DFT results

PBEsol predicts that the (110) surface of Li3Ag [Fm-3m] (6.8 Å film) has a surface energy of 0.68 J/m².
PW91 predicts that a (001)-oriented slab of NiSi (~8 Å thick, outermost Ni replaced by Pd) has a work function of 4.64 eV.
HSE06 predicts that rhombohedral GeSe [R3m, no. 160] has a calculated smallest direct gap of 0.674 eV. Measurements on GeSe (orthorhombic layered, Pnma) find a smallest direct gap of 1.21 eV (300 K, photoreflectance).
r2SCAN predicts that the (110) surface of HfTiSi4 [F222] (8.5 Å film) has a work function of 4.10 eV.
r²SCAN+rVV10 predicts that a neutral vacant Se site (next to 2 Mo and 1 W) in ordered W0.5Mo0.5Se2 [Pmma, no. 51] (vs. pure elements, 24 atoms/cell) (remark: doubtful: it includes the strain energy of another functional's geometry) has a defect formation energy of 3.49 eV.
LDA predicts that the (110) face of PdCoFe2 [P4/mmm, no. 123] (slab thickness = 3.9 Å) (remark: doubtful: it includes the strain energy of another functional's geometry) has a surface energy of 2.64 J/m².
HSE06@PBE gives a 2D sheet of GaS [P63mc, no. 186] (1-layer) an ionization potential of 6.81 eV. Experimentally, GaS (P63/mmc) has an ionisation energy of 6.5 eV (ultraviolet photoemission in ultrahigh vacuum).
MACE-MPA-0 (machine-learned potential) predicts that a neutral vacant O site (site 3 of 3) in ordered Ba0.2Sr0.8O [Immm, no. 71] (vs. pure elements, 30 atoms/cell) has a defect formation energy of 5.82 eV.
r2SCAN gives the (10-11) face of SnP3 [R-3m, no. 166] (slab thickness = 16.3 Å) a work function of 4.68 eV.
PBE predicts that the (010) face of ordered GeS0.5Te0.5 [Cm, no. 8] (slab thickness = 12.1 Å) has a mean distance to the nearest neighbour of 2.518 Å, a distance between the film's outermost nuclei of 10.47 Å and a shortest distance between two atoms of 2.355 Å.
MACE-MPA-0+D3(BJ) (machine-learned potential) predicts that GeSi2O6 [C222, no. 21] has a volume of 14.6 Å³ per atom.
PBEsol gives the (111) surface of Mn3Ge [Pm-3m] (4.1 Å film) a mean distance to the nearest neighbour of 2.353 Å, a distance between the film's outermost nuclei of 2.548 Å and a shortest distance between two atoms of 2.281 Å.
r2SCAN gives a F substitutional on O (site 3 of 10) in Sn15Os3O14 [Cm, no. 8] (site fraction 1/14) a lattice constant a of 12.49 Å, a lattice constant b of 7.182 Å, a lattice constant c of 12.99 Å, a mean distance from the doped site to its 3 nearest neighbours of 2.260 Å and a change in volume per atom of 0.967 %.
LDA predicts that the (010) surface of Sr2HfZrN4 [C2/m] (8.3 Å film) has an ionization potential of 2.27 eV.
PBEsol gives a neutral vacant Mg site in Ga2MgGeN4 [I-4, no. 82] (40 atoms per supercell) a calculated widest gap near the Fermi level of 1.430 eV and a calculated gap between filled and empty levels of 0.000 eV.
HSE06+D3(BJ) gives low quartz (SiO2) a calculated smallest direct gap of 7.990 eV. When SiO2 (P42/mnm) is measured, the optical gap is 8.75 eV (single crystal, 290 K, optical absorption threshold).